First-principles data

With DFT-PBEsol, we obtain for Mn$_{2}$Pd$_{3}$AgAu$_{5}$ (Cm, No. 8) a volume per atom of 15.7 Å³/atom.
With BEEF-vdW, we obtain for neutral C$_\text{i}$ in MoNiB$_{2}$ (P2$_{1}$/m, No. 11) (32-atom supercell, elemental reference states) (remark: doubtful: it includes the strain energy of another functional's geometry) a formation enthalpy of 3.56 eV.
With B1WC, we obtain for cubic BaZrO$_{3}$ a computed max. energy gap near E$_{F}$ of 4.562 eV and a computed occupied-unoccupied gap of 4.562 eV. Measurements on BaZrO3 (Pm-3m) find a band gap of 5.0 eV (perovskite, powder, optical spectroscopy).
With DFT-r2SCAN, we obtain for neutral Va$_\text{Li}$ (site 2 of 2) in Li$_{2}$AgMnCl$_{6}$ (P1, No. 1) (30-atom supercell, elemental reference states) a formation enthalpy of 3.78 eV.
Calculations on the (11-20) facet of PbRu$_{2}$O$_{6}$ (P-31m, No. 162) (10.5 Å thick) with DFT-HSE06 (remark: doubtful: it includes the strain energy of another functional's geometry) yield a γ$_{surf}$ of 0.08 J m⁻².
With DFT-r2SCAN, we obtain for Cl$_\text{Br}$ (next to 3 Mn) in a sheet of PbMn$_{2}$Br$_{6}$ (on 1 of 18 sublattice sites) an ionization potential (IP) of 6.70 eV.
Calculations on neutral Li$_\text{i}$ in Ba$_{2}$ZrSnO$_{6}$ (Fm-3m, No. 225) (40-atom supercell, elemental reference states) with DFT-PBEsol (remark: doubtful: the cell isn't fully relaxed) yield a formation enthalpy of 2.63 eV.
Calculations on the (110) facet of Y$_{3}$CuZn$_{2}$ (P4/mmm, No. 123) (9.8 Å thick) with r2SCAN+SOC yield a density of states N(E) averaged over approximately E$_{F}$ ± 0.2 eV of 0.790 states/eV per atom.
With DFT-HSE06, we obtain for the (010) surface of Ba3MgGe2 (Ibam) (15.3 Å film) a γ$_{surf}$ of 0.40 J m⁻².
With EAM (force field), we obtain for the (100) facet of Ta$_{2}$WMo$_{6}$ (C2/m, No. 12) (12.2 Å thick) a γ$_{surf}$ of 2.59 J m⁻².
With DFT-r2SCAN, we obtain for Pd$_\text{Au}$ (10-fold site) in Au$_{2}$CuSn (R3m, No. 160) (on 1 of 16 sublattice sites) a cell parameter a of 4.358 Å, a lattice constant c of 13.71 Å, an average distance from the dopant site to its 10 nearest neighbors of 2.780 Å and a change in average atomic volume of -0.725 %.
With SCAN, we obtain for MgAgInSeS2 (Cm) (remark: doubtful: it includes the strain energy of another functional's geometry) a heat of formation of -0.86 eV atom⁻¹.
Calculations on LaAlB2O6 (R-3) with DFT-PBEsol yield a heat of formation of -2.96 eV atom⁻¹.
With DFT-PBEsol, we obtain for the (010) facet of VWAsP (Pmn2$_{1}$, No. 31) (11.4 Å thick) a γ$_{surf}$ of 2.22 J m⁻².
Calculations on In$_\text{Au}$ (5-fold site) in Sr$_{2}$Au$_{3}$AgGa$_{4}$ (C222, No. 21) (on 1 of 9 sublattice sites) with DFT-r2SCAN yield a cell parameter a of 6.395 Å, a lattice parameter b of 6.393 Å, a lattice constant c of 10.61 Å, an average distance from the dopant site to its 5 nearest neighbors of 2.771 Å and a change in average atomic volume of 1.439 %.
With BLYP, we obtain for LaPtGe$_{2}$ (Cmcm, No. 63) (remark: doubtful: it includes the strain energy of another functional's geometry) a heat of formation of -0.77 eV atom⁻¹.
Calculations on neutral Va$_\text{Pd}$ in BaPd$_{4}$BiP$_{2}$ (P4/mmm, No. 123) (32-atom supercell, elemental reference states) with DFT-PBEsol yield a formation enthalpy of 0.90 eV.
With N12, we obtain for Sb$_\text{V}$ in VMoO$_{5}$ (P4/n, No. 85) (on 1 of 4 sublattice sites) a net spin magnetization integrated over the cell of 1.998 Bohr magnetons and a maximum local spin moment of 0.713 Bohr magnetons.
With BEEF-vdW, we obtain for TaRuCo (P6$_{3}$/mmc, No. 194) a density of states N(E) averaged over approximately E$_{F}$ ± 0.2 eV of 0.669 states/eV per atom.
With rVV10, we obtain for neutral S$_\text{C}$ in V$_{2}$CS$_{2}$ (P-3m1, No. 164) (35-atom supercell, elemental reference states) a formation enthalpy of 0.45 eV.
With DFT-PBEsol, we obtain for LaPdCuSn$_{2}$ (P2$_{1}$/m, No. 11) a heat of formation of -0.68 eV atom⁻¹.
With DFT-r2SCAN, we obtain for Cs2ZnSnTe2Se2 (C2) a volume per atom of 36.2 Å³/atom.
With DFT-r2SCAN, we obtain for neutral Va$_\text{Al}$ in Y$_{3}$IrNi$_{2}$Al$_{3}$ (P31m, No. 157) (supercell size: 27 atoms) an average outward breathing displacement of the defect's nearest neighbours of 0.024 Å and a maximum atomic displacement in the host lattice of 0.343 Å.
Calculations on neutral Va$_\text{B}$ in SrB$_{2}$MnO$_{6}$ (R-3, No. 148) (supercell size: 40 atoms) with DFT-PBEsol yield a net spin magnetization integrated over the cell of 9 Bohr magnetons and a maximum local spin moment of 2.536 Bohr magnetons.